Crystal & Symmetry & Method & Remark & Result & experimental value \\
\hline
1T-platinum disulfide & - & GGA-PBE & it relaxed far from the starting structure & highest zone-centre mode frequency (LO/TO splitting included) 324 cm⁻¹ & - \\
diaoyudaoite (sodium beta-alumina) & - & LAK & - & unit cell dimension a 5.609 Å; c 22.636 Å & a = 5.58, c = 22.45 Å (β-alumina) \\
monoclinic zinc phosphorus trisulfide (Zn$_2$P$_2$S$_6$) & C2/m, No. 12 & HSEsol & - & calculated band gap 3.17 eV & optical gap 3.4 eV \\
rhombohedral manganese phosphorus triselenide (MnPSe$_3$) & R$\bar{3}$, No. 148 & PBE+U & - & unit cell dimension a 6.469 Å; c 23.158 Å & a = 6.387, c = 19.996 Å (rhombohedral layered van der Waals, hexagonal setting, diffraction) \\